Simulation summary

Within HISS, CuGa2AsTe2 [I-4m2] is found to have a calculated band gap Eg of 1.32 eV.
Sn3SiO8 [Cmmm] was studied in DFT-r2SCAN (remark: doubtful: two programs disagree under PBEsol), where its calculated band gap Eg equals 2.07 eV.
Cs2SeI4 [I4/mmm] (biaxially strained by -1.2% in the (001) plane) was studied in DD-RSH-CAM, where its calculated band gap Eg equals 3.50 eV.
MgCdSe2 [R3m] was studied in B3LYP, where its calculated band gap Eg equals 2.61 eV.
Li3TaO4 [C2/m] ((001) plane strained biaxially by -3%, remaining dimensions unchanged) was studied in DFT-HSE06, where its calculated band gap Eg equals 3.70 eV. In experiments on unstrained Li3TaO4 (alloy, Fm-3m), the band gap is 4.65 eV.
Within r²SCAN+D3(BJ), ZrSSe [P3m1] is found to have a calculated band gap Eg of 0.92 eV. Measurements on ZrSSe (alloy, P-3m1) find a band gap of 1.32 eV (optical absorption).
Within DFT-PBEsol, KNa4CuO2Se [P4/mmm] is found to have a calculated band gap Eg of 1.45 eV.
Within DFT (LDA), AlPS2Se2 [P1] is found to have a calculated band gap Eg of 1.63 eV.
Within DFT-HSE06, GeSiC [P3m1] (uniaxial strain ε = -2% along [0001]) is found to have a calculated band gap Eg of 0.00 eV.
Within optB88-vdW, Cs4SiGeS6 [Cm] is found to have a calculated band gap Eg of 2.31 eV.
Within DFT-HSE06, AgCoSe2 [C2/m] is found to have a calculated band gap Eg of 0.58 eV.
InPbI2Br [Cm] (at the lattice parameters of InSnI2Br) was studied in B1WC, where its calculated band gap Eg equals 2.28 eV.
Within BEEF-vdW, SnSi2CGe2 [Imm2] is found to have a calculated band gap Eg of 0.00 eV.
Within r²SCAN+rVV10, Nb4Mn [I4/m] (+1% biaxial strain in the (001) plane) is found to have a calculated band gap Eg of 0.00 eV.
MnPb [P2_13] was studied in DFT-HSE06, where its calculated band gap Eg equals 0.00 eV.
Ti2NbMo3 [Pm] was studied in DFT-PBEsol, where its calculated band gap Eg equals 0.00 eV.
TiSiP2 [Pm] was studied in DFT-HSE06, where its calculated band gap Eg equals 0.00 eV.
Al4PAs3 [Amm2] was studied in DFT-HSE06, where its calculated band gap Eg equals 1.97 eV.
Within HSE12+SOC, NiAl2 [Fm-3m] is found to have a calculated band gap Eg of 0.00 eV.
Within DFT-HSE06, GeSn4SeTe4 [I4mm] is found to have a calculated band gap Eg of 0.45 eV.
MgZn2Se3 [I-4m2] (-3% biaxial strain in the (001) plane, other dimensions held) was studied in RS-DDH, where its calculated band gap Eg equals 3.09 eV.
Mg2GeO4 [Fddd] was studied in HISS, where its calculated band gap Eg equals 6.05 eV. In the lab, Mg2GeO4 (spinel, Fd-3m) shows an optical gap of 5.1 eV (film, spectroscopic ellipsometry).
Na2AgAuSe2 [P-6m2] was studied in r²SCAN+SOC (remark: doubtful: so small a gap may close between the k-points), where its calculated band gap Eg equals 0.07 eV.
MoNbW2C2 [Pm] was studied in HISS, where its calculated band gap Eg equals 0.00 eV.
Within DFT-HSE06, w-AlN (uniaxial strain ε = -2% along [0001]) is found to have a calculated band gap Eg of 5.60 eV. When unstrained AlN (wurtzite, P63mc) is measured, the band gap is 6.2 eV (300 K, direct).
Within r²SCAN+rVV10, TaS2 [R-3m] is found to have a calculated band gap Eg of 0.00 eV.
Within DFT-HSE06, GeSe2O6 [P21/c] is found to have a calculated band gap Eg of 5.83 eV. In the lab, it shows a band gap of 5.27 eV (powder, optical diffuse reflectance).
AsOF [Pna2_1] (uniaxial strain ε = +1% along [001]) was studied in PBEsol+D3(BJ), where its calculated band gap Eg equals 4.09 eV.
SnCu [Cmcm] was studied in DFT-PBEsol, where its calculated band gap Eg equals 0.00 eV.
Within DFT-r2SCAN, Sn4GeTe5 [I4] is found to have a calculated band gap Eg of 0.60 eV.
CaAg2 [Imma] was studied in optB88-vdW, where its calculated band gap Eg equals 0.00 eV.
Within HSEsol, Ba2InO3F [P4/nmm] is found to have a calculated band gap Eg of 3.73 eV. In the lab, Ba2InO3F (P4/nmm) shows a band gap of 4.28 eV (powder, diffuse reflectance).